MoTaW2 (P4mm, #99)
functional: r2SCAN+D3(BJ)-ATM
computed energy gap: 0.00 eV

U2N3 (P-3m1), (0001) surface, 11.3 Å film
functional: MS1
computed energy gap: 0.00 eV

CuHfSc (I4mm, #107)
functional: HSE06
computed energy gap: 0.00 eV

(10-10)-oriented Pd2SnY surface (P63/mmc, #194), 11.8 Å thick film
functional: HSE06
computed energy gap: 0.00 eV
experiment: bulk Pd2SnY (Fm-3m): band gap = 0 eV (a metal, no gap)

CoPtNi3 (I4mm), (110) surface, 3.6 Å film
functional: HSE06
computed energy gap: 0.00 eV

CdHg4Se3Te2 (Imm2, #44)
functional: r²SCAN
computed energy gap: 0.00 eV

(11-20)-oriented HfN4NbZr2 surface (R3m, #160), 7.9 Å thick film
functional: r²SCAN
computed energy gap: 0.00 eV

AgCuLi2O4 (Pmm2, #25)
functional: HISS
remark: doubtful
computed energy gap: 0.29 eV

(100)-oriented AlBaSnZn2 surface (I4mm, #107), 9.2 Å thick film
functional: HSE06
computed energy gap: 0.00 eV

SnSiN2 (Ima2)
functional: evGW0@r2SCAN
computed energy gap: 1.28 eV

Po (Pm-3m), (311) surface, 7.0 Å film
functional: PBEsol
computed energy gap: 0.00 eV
experiment: bulk Po (Pm-3m): band gap = 0 eV (metallic, no gap)

Cu2Mg3PtY3 (P-62m, #189)
functional: PBEsol
computed energy gap: 0.00 eV

Ga4Mg2Zn3 (Fmmm, #69)
functional: HSE06
computed energy gap: 0.00 eV

(100)-oriented Rh2YZn4 surface (P42/mnm, #136), 11.0 Å thick film
functional: HSE06
computed energy gap: 0.00 eV

Ti2Rh (I4/mmm)
functional: HSEsol
computed energy gap: 0.00 eV
experiment: Ti2Rh (phase not stated): band gap = 0 eV (a metal, no gap)

(001)-oriented As2Ca surface (Pnma, #62), 20.7 Å thick film
functional: HISS
computed energy gap: 0.00 eV

Hf4Te5S3 (Cm)
functional: r2SCAN+D3(BJ)-ATM
computed energy gap: 0.00 eV

(010)-oriented CaClO2Y surface (C2/m, #12), 3.9 Å thick film
functional: r²SCAN
computed energy gap: 4.14 eV

Mn4Al3, (001) film, about 10 Å thick ({100} on the underlying cubic axes), with Cd for the outermost Al
functional: PBEsol
computed energy gap: 0.00 eV

GeHfRh (P-62m, #189)
functional: r2SCAN+SOC
computed energy gap: 0.00 eV

(11-20)-oriented Ge2LaNi2Zr surface (P-3m1, #164), 8.3 Å thick film
functional: rev-vdW-DF2
computed energy gap: 0.00 eV

(10-10)-oriented SnZr2 surface (P63/mmc, #194), 8.7 Å thick film
functional: HISS
computed energy gap: 0.00 eV

(11-20)-oriented AgCo3Cu2 surface (P3m1, #156), 7.7 Å thick film
functional: optB88-vdW
computed energy gap: 0.00 eV

Cd4MgSe2Te3 (R3m, #160)
functional: PBEsol
computed energy gap: 0.34 eV

(010)-oriented Al5NiRh6 surface (Cmmm, #65), 18.8 Å thick film
functional: HISS
computed energy gap: 0.00 eV

(110)-oriented CuTaZn2 surface (P4/mmm, #123), 3.9 Å thick film
functional: HSE06
computed energy gap: 0.00 eV

AgO2Sc (C2/m, #12)
functional: HSE06
computed energy gap: 3.52 eV
experiment: AgO2Sc (R-3m): optical gap = 3.8 eV (powder, diffuse reflectance)

C6Ge6Si3Sn (Pm, #6)
functional: HSE06
computed energy gap: 0.91 eV

BaSrPt (F-43m)
functional: sX-LDA
computed energy gap: 0.00 eV

La3N4Y (Pm-3m, #221)
functional: rSCAN
remark: doubtful: the gap is so narrow that the bands may be crossed or inverted
computed energy gap: 0.09 eV

NbRu3 (P63/mmc, #194)
functional: rMS-RPBEl
computed energy gap: 0.00 eV
experiment: NbRu3 (phase not stated): band gap = 0 eV (a metal, no gap)

TiB (Pnma)
functional: HSE06
computed energy gap: 0.00 eV
experiment: band gap = 0 eV (a metal, no gap)